Crystal & Space group & Case & Theory & Remark & Result & experiment \\
\hline
tetragonal TiMoRe$_2$ & P4/mmm, tetragonal & - & r2SCAN, from the optical spectrum & - & plasma energy of the free electrons 5.42 eV & - \\
cubic Ti$_2$MoZn & Fm$\bar{3}$m, cubic & - & r²SCAN & - & volume 15 Å³ per atom & - \\
Ta2B & I4/m & - & r2SCAN, intrinsic part, bands filled at 300 K & - & spin Hall conductivity in r2SCAN with the spin along its own flow 96 ħ/e S/cm; spin Hall conductivity in r2SCAN -950 ħ/e S/cm & - \\
orthorhombic TlF$_3$ & Pnma, orthorhombic & temperature: 300 & Boltzmann equation in PET-MAD, on a structure that the potential relaxed and DFT didn't & - & mean lattice thermal conductivity at 300 K by the Boltzmann equation in a learned potential 2.40 W/(m K); lattice thermal conductivity in its best direction at 300 K by the Boltzmann equation in a learned potential 3.02 W/(m K); lattice thermal conductivity in its worst direction at 300 K by the Boltzmann equation in a learned potential 2.09 W/(m K); ratio of the best direction's lattice thermal conductivity to the worst's at 300 K by the Boltzmann equation in a learned potential 1.44; mean lattice thermal conductivity with one isotope of each element at 300 K by the Boltzmann equation in a learned potential 2.40 W/(m K); mean width of the phonons, as a share of their frequency, at 300 K by the Boltzmann equation in a learned potential 5.21 % & - \\
cubic Sr$_2$PtAu & Fm$\bar{3}$m, cubic & - & r2SCAN+rVV10 & with spin-orbit coupling & energy above competing phases 72 meV/atom & - \\
beta-V2O5 & P21/m & - & Meep, on r2SCAN+U with the gap of HSE06 & - & wire-grid extinction ratio at 248 nm 42.4 dB; wire-grid transmittance at 248 nm 40 % & - \\
trigonal KNb$_2$O$_4$F$_2$ & P3$_2$21, trigonal & - & r²SCAN & - & formation energy -3.0 eV per atom & - \\
FePd9O10 & P2/m & - & r2SCAN+U & - & bulk modulus 175 GPa & - \\
cubic CeO$_2$ & - & temperature: 300 & r²SCAN & - & lattice thermal conductivity in its best direction at 300 K by the Boltzmann equation in r2SCAN 13.95 W/(m K); mean lattice thermal conductivity with one isotope of each element at 300 K by the Boltzmann equation in r2SCAN 13.98 W/(m K); share of the heat-carrying phonons' scattering that is by four-phonon collisions at 300 K by the Boltzmann equation in r2SCAN 4.6 %; free path beyond which half of the heat is carried at 300 K by the Boltzmann equation in r2SCAN 9.2 nm; lattice thermal conductivity along a at 300 K by the Boltzmann equation in r2SCAN 13.95 W/(m K); lattice thermal conductivity along b at 300 K by the Boltzmann equation in r2SCAN 13.95 W/(m K) & thermal conductivity = 10.8 W/(m K) (300 K) \\
monoclinic AcSiBO$_5$ & Pc, monoclinic & without spin polarization & HSE & - & formation energy -3.1 eV per atom & - \\
rhombohedral BiSb$_3$Te$_6$ & R$\bar{3}$m, rhombohedral & temperature: 600, bands: hse06 & Boltzmann transport at a constant relaxation time (r2SCAN's bands fitted to HSE06's, with spin-orbit coupling) & - & Seebeck coefficient without doping at 600 K 47 μV/K & - \\
rhombohedral SrCa$_3$Al$_6$O$_{12}$ & R3m, rhombohedral & - & r²SCAN & - & formation energy -3.2 eV per atom & - \\
trigonal BeZrTe & P$\bar{3}$m1, trigonal & - & r²SCAN & - & density 5.87 g/cm³; energy above competing phases 236 meV/atom; cohesive energy 4.44 eV/atom; states at Fermi level 0.76 per eV per atom & - \\
cubic Zr$_3$NbNi$_2$ & Fd$\bar{3}$m, cubic & spin-orbit: if heavy & anisotropic Eliashberg theory in r2SCAN & - & superconducting temperature by anisotropic Eliashberg theory in r2SCAN, with any correction for spin-orbit coupling 11.9 K & - \\
ReRu2Al3Ge2 & P4mm & - & r²SCAN & - & net magnetic moment 0.0 μB per atom & - \\
rhombohedral Er$_7$In$_9$O$_{24}$ & R$\bar{3}$, rhombohedral & - & DFT-LDA & - & density 8.14 g/cm³ & - \\